Simulation summary

Q: What does r²SCAN give for CaSrSi$_{2}$N$_{4}$ [Pc, monoclinic]?
A: The volume is 13.0 Å^3/atom.

Q: What does GGA-PBE give for MgF2 [Pnma]?
A: The total magnetic moment per atom is 0.00 μB/atom.

Task: estimate the r²SCAN result for Ta$_{6}$Th$_{2}$O$_{19}$ [P6$_{3}$/mcm, hexagonal].
Answer: calculated minimum direct band gap 3.94 eV

Q: What does r²SCAN give for osmium tetraphosphide [P$\bar{1}$, triclinic] (nonmagnetic calculation)?
A: The formation energy per atom is -0.28 eV/atom.

Q: What does r2SCAN+U give for Ca3CdCr8O16 [Pmm2]?
A: The formation energy per atom is -2.53 eV/atom.

Task: estimate the r²SCAN result for TmIr4Ga2B [P2/m, no. 10] (remark: 4f moments left out).
Answer: total magnetic moment per atom 0.00 μB/atom

Q: What does r2SCAN+U give for Tc$_{2}$MnO$_{4}$ [Fd$\bar{3}$m, cubic]?
A: The maximum on-site magnetic moment is 3.95 Bohr magnetons, the saturation magnetisation μ_0M_s is 0.14 T, the magnitude of the spin polarisation of the Fermi-level density of states is 100 % and the energy gain of the FM state over the most stable alternative spin configuration is -51 meV per magnetic atom.

Q: What does r²SCAN give for CuFeO(OH)2F [Cc]?
A: The calculated E$_{g}$ is 1.04 eV.

Q: What does HSE give for LaMnSiN3 [Cm]?
A: The maximum on-site magnetic moment is 3.75 Bohr magnetons, the saturation magnetisation μ_0M_s is 0.00 T and the energy gain of the FM state over the most stable alternative spin configuration is -209 meV per magnetic atom.

Task: estimate the PBE0 result for calcite lutetium borate.
Answer: formation energy per atom -3.21 eV/atom

Task: estimate the r²SCAN result for EuBe2N2 [I4/mcm].
Answer: volume 11.4 Å^3/atom

Q: What does r²SCAN give for Eu$_{2}$SO$_{4}$F$_{2}$ [C2, monoclinic] (remark: the magnetic order is undecided)?
A: The total magnetic moment per atom is 1.56 μB/atom.

Q: What does r²SCAN give for RbLiOs2O6 [P-31m]?
A: The magnetisation μ_0M computed with the r²SCAN functional is 0.00 T.

Task: estimate the G0W0 from r2SCAN, before the exciton result for Cs$_{2}$N$_{3}$Br [I4/mmm, tetragonal].
Answer: calculated G0W0 band gap without excitonic effects 6.82 eV

Q: What does r²SCAN give for SrPtSi2As [I4mm]?
A: The calculated E$_{g}$ is 0.00 eV.

Task: estimate the r2SCAN+D4 result for IrAsTe2Cl [P21].
Answer: formation energy per atom -0.40 eV/atom

Q: What does GW (G0W0 from r2SCAN) give for ordered K$_{2.5}$Na$_{0.5}$P [Pmmn, orthorhombic]?
A: The calculated E$_{g}$ is 1.16 eV.

Task: estimate the r2SCAN+rVV10 result for Mo$_{2}$AuS$_{4}$Br [Cmm2, orthorhombic].
Answer: calculated density 5.93 g/cm3, E$_{hull}$ (compound itself excluded from the hull) 28 meV/atom and atomization energy per atom 4.44 eV/atom

Q: What does r2SCAN+U give for Ba2FeF6 [I4/mmm]?
A: The volume is 15.3 Å^3/atom.

Q: What does r2SCAN+rVV10 give for A-type gadolinium(III) oxide?
A: The formation energy per atom is -3.76 eV/atom.
Experimentally, Gd2O3 (Ia-3) has a formation enthalpy of -1817.1 kJ/mol (298 K).

Q: What does GGA-PBE give for CrRbTe$_{3}$ [P6$_{3}$/mmc, hexagonal]?
A: The maximum on-site magnetic moment is 2.36 Bohr magnetons, the saturation magnetisation μ_0M_s is 0.00 T, the magnitude of the spin polarisation of the Fermi-level density of states is 0.0 % and the energy gain of the FM state over the most stable alternative spin configuration is -31 meV per magnetic atom.

Q: What does r2SCAN+rVV10 give for Fe$_{2}$Na$_{3}$S$_{4}$ [Cm, monoclinic]?
A: The calculated E$_{g}$ is 1.48 eV.

Task: estimate the AFQMC on cohesion (with the RPA's size correction) result for LiRbSe [P4/nmm, tetragonal].
Answer: auxiliary-field QMC cohesive energy E$_{coh}$ 3.09 eV/atom and fraction of the cohesive energy due to electron correlation 34 %

Q: What does r2SCAN fit to orders give for Ti$_{3}$Mn$_{4}$Li$_{9}$O$_{16}$ [R3, rhombohedral] (transition: Curie)?
A: The Curie temperature T$_{C}$ in the mean-field approximation (energy-mapping method) is 621 K, the Curie-Weiss temperature from energy mapping is 621 K, the magnon bandwidth from energy mapping is 167 meV and the spin-wave stiffness constant from a fit to the energies of magnetic configurations is 176 meV Å².

Task: estimate the r²SCAN result for CrSiB [Cmcm, orthorhombic] (nonmagnetic calculation).
Answer: calculated density 5.36 g/cm3, atomization energy per atom 4.97 eV/atom and Fermi-level density of states 0.38 per eV per atom

Q: What does r²SCAN give for Li2CuO2 [C2/m]?
A: The magnitude of the largest tight-binding hopping matrix element of the frontier d bands is 0.113 eV, the energy spread of the frontier d-orbital levels is 0.00 eV, the bandwidth W of the frontier d band is 1.07 eV and the number of dimensions spanned by the strong hopping paths is 1.

Q: What does r²SCAN give for Hg$_{2}$AuI [P6/mmm, hexagonal]?
A: The total magnetic moment per atom is 0.00 μB/atom.

Q: What does r²SCAN give for β-cobalt pyroarsenate?
A: The formation energy per atom is -1.28 eV/atom.

Q: What does the RPA on formation and cohesion (on PBEsol's orbitals) give for InPd$_{2}$ [Pnma, orthorhombic] (remark: from fcc In)?
A: The RPA formation energy is -0.59 eV/atom.
When it is measured, the formation enthalpy is -181.2 kJ/mol, or -0.6261 eV/atom (powder, 320 K, liquid-tin solution calorimetry).

Task: estimate the HSE result for AuRbS [Cmcm, orthorhombic].
Answer: calculated E$_{g}$ 2.92 eV

Q: What does r²SCAN give for Fe$_{2}$Ag$_{2}$TeSe$_{3}$ [C2, monoclinic]?
A: The total magnetic moment per atom is 0.00 μB/atom.

Q: What does r2SCAN+rVV10 give for CrCaSiS$_{4}$ [I$\bar{4}$, tetragonal]?
A: The calculated density is 2.81 g/cm3 and the atomization energy per atom is 4.58 eV/atom.